HSE06@PBE predicts that In2GeSiO7 (space group No. 8) (-0.75% (100) biaxial strain) has a calculated direct band gap of 4.013 eV.
GGA-PBE gives a sheet of SnSe2 an IP of 6.0 eV.
GW (G₀W₀@PBE) predicts that rock-salt magnesium monoxide (+1% (001) biaxial strain) has a calculated band gap of 7.0 eV. In the lab, unstrained MgO (Fm-3m) shows a band gap of 7.83 eV.
HSE06@PBE gives SnSiO4 (space group No. 65) (+2% (001) biaxial strain) a calculated band gap of 3.7 eV.
r²SCAN predicts that LiCuS (lithium copper sulfide) (space group No. 194) (+3% (0001) biaxial strain) has a lowest optical phonon frequency at Γ (imaginary shown as negative) of 29.13 cm-1.
LDA gives yttrium trichloride (space group No. 12) a volume per atom of 28 A^3/atom. In experiments on YCl3 (C2/m), the volume is 31.05 Å³/atom (diffraction).
PW91 predicts that GeSiS2Se2 (space group C2) (+1% uniaxial strain along [001]) has an electron band mass of 0.52 mₑ.
rev-vdW-DF2 gives Na2ClI (space group Amm2) (on the lattice of In2ClI) an average distance from each atom to its closest neighbor of 2.871 Å and an avg. 1NN shell distance (Na site) of 3.493 Å.
GGA-PBE gives Co3Ir2Si10 (space group R-3m) a DOS near EF (about ±0.4 eV) of 0.339 states/eV per atom.
GGA-PBE gives LaBiSc2O6 (lanthanum bismuth scandium oxide) (space group No. 156) a unit cell dimension a of 3.657 Å, a unit-cell parameter c of 12.10 Å, a mass density of 6.325 g/cm^3, an average distance from each atom to its closest neighbor of 2.207 Å, a smallest first-neighbour distance of lanthanum of 2.349 Å and a longest La–neighbour distance in the first coordination sphere of 2.470 Å.
rSCAN gives hcp hafnium metal (space group No. 194) (remark: doubtful) a ⟨vF⟩ of 3.980 10⁵ m/s.
GGA-PBEsol gives NiAuSn8 (space group C222) (-1.2% biaxial strain in the (100) plane) a longest Ni–neighbour distance in the first coordination sphere of 2.700 Å and a lattice strain Δd/d0 of the (100) planes of 0.893 %.
SevenNet-l3i5 (machine-learned potential) gives HfZrSi2O8 (space group No. 119) a volume per atom of 11 A^3/atom.
GGA-PBEsol predicts that IrPtSi2 (space group Pmc21) (+1.8% shear strain between [010] and [100]) has a DOS near EF (about ±0.2 eV) of 0.146 states/eV per atom, an E_strained − E_unstrained of 1.653 meV atom⁻¹ and a shear stress of 2.028 GPa.
r²SCAN predicts that chalcopyrite magnesium silicon nitride has a volume per atom of 11 A^3/atom.
GGA-PBE gives Cu2PbGeSe4 (space group No. 82) (-4.5% equibiaxial strain in (001), other strain components zero) an average distance from each atom to its closest neighbor of 2.454 Å, a smallest first-neighbour distance of copper of 2.393 Å and a longest Cu–neighbour distance in the first coordination sphere of 2.405 Å.
GGA-PBE predicts that LuBiAl2O6 (lutetium bismuth aluminum oxide) (space group No. 123) has a volume per atom of 11 A^3/atom.
PET-OMat-S (machine-learned potential) predicts that BaSrTiPbO6 (space group No. 25) (+1.6% (001) biaxial strain) has a volume per atom of 15 A^3/atom.
r²SCAN predicts that a two-dimensional structure of MoReS4 (molybdenum rhenium sulfide) (in-plane εxx = εyy = +3%) has a DOS near EF (about ±0.2 eV) of 0.714 states/eV per atom, an E_strained − E_unstrained of 16.50 meV atom⁻¹ and a mean normal membrane stress (tension positive) of 2.496 N/m.
r²SCAN gives titanium(II) oxide (space group No. 194) (remark: doubtful: it includes the strain energy of another functional's geometry) a ΔHf of -2.7 eV/atom. Experiment gives TiO (phase not stated) a formation enthalpy of -2.69 eV/atom.
GGA-PBEsol predicts that a two-dimensional structure of Ba3SnO4 (barium tin oxide) (uniaxial strain of +1% parallel to the shortest primitive vector) (remark: doubtful) has a unit cell dimension a of 4.725 Å.
PET-OMAD-S+D3(BJ) (machine-learned potential) gives Hf2SnPtS8 (hafnium tin platinum sulfide) (space group No. 10) ([100] axis strained uniaxially by -1.6%) an E_strained − E_unstrained of 2.080 meV atom⁻¹ and a tension-positive uniaxial stress of -2.085 GPa.
GGA-PBEsol gives Zr2AgCuSi4 (zirconium silver copper silicide) (space group No. 115) ([110] axis strained uniaxially by +1%) a DOS near EF (about ±0.2 eV) of 0.400 states/eV per atom, an E_strained − E_unstrained of 1.199 meV atom⁻¹ and a tension-positive uniaxial stress of 2.363 GPa.
GGA-PBE predicts that Fe2Co3Ni3 (space group P-4m2) (-3% biaxial strain in the (001) plane) has a volume per atom of 11 A^3/atom.
GGA-PBE gives HfTiC2 (hafnium titanium carbide) (space group No. 123) a volume per atom of 12 A^3/atom.
PBE+U gives Cr2ZrO5 (chromium zirconium oxide) (space group No. 63) a ΔHf of -2.9 eV/atom.
LDA gives zinc silicon nitride (space group No. 160) (remark: without LO-TO splitting) a highest Γ-point phonon frequency of 1013 cm-1.
MACE-MPA-0 (machine-learned potential) predicts that Zr3CN2 (space group No. 12) (sheared by +1.8% between the [001] and [010] axes) has an E_strained − E_unstrained of 2.027 meV atom⁻¹ and a shear stress of 2.887 GPa.
HSE06@PBE gives a two-dimensional structure of Zn2PBr a calculated direct band gap of 1.245 eV.
GGA-PBEsol gives Sr2RuSnO6 (strontium ruthenium tin oxide) (space group No. 87) (-0.8% (001) biaxial strain) a net magnetic moment μ of 0.2 μB per atom.
PET-OMat-S (machine-learned potential) predicts that HfSnO4 (space group Cmmm) (-0.5% biaxial strain in the (001) plane) has an E_strained − E_unstrained of 0.652 meV atom⁻¹ and a mean in-plane stress (negative in compression) of -1.636 GPa.
LDA predicts that CaCu2Si2 (calcium copper silicide) (space group No. 139) (at 6 gigapascals) has a DOS near EF (about ±0.2 eV) of 0.290 states/eV per atom.